Computed values

LDA gives baddeleyite-type NOTa (-0.75% uniaxial strain along [100]) a lattice constant a of 4.891 Å, a b of 5.015 Å, a unit-cell parameter c of 5.156 Å, a calculated density of 11.24 g/cm³, an average nearest-neighbour interatomic distance of 2.012 Å and a min. O–1NN distance of 1.998 Å. Experiment gives NOTa (P21/c) a = 4.968, b = 5.037, c = 5.185 Å (powder, on the paper's own axes). GGA-PBEsol gives C3NNb2Zr2 [R-3m] an electronic density of states near the Fermi level (within about 0.2 eV) of 0.352 states/eV per atom. HSE06@PBE predicts that Pb3ZrSn2O9 [Pmm2] (-0.5% biaxial strain in the (001) plane) has a calculated electronic band gap of 3.14 eV. SevenNet-l3i5 (machine-learned potential) predicts that β-trisilicon tetranitride (+0.8% uniaxial strain along [0001]) has a volume of 10.7 Å³/atom. When unstrained Si3N4 (P63/m) is measured, the volume is 10.39 Å³/atom (150 K, diffraction).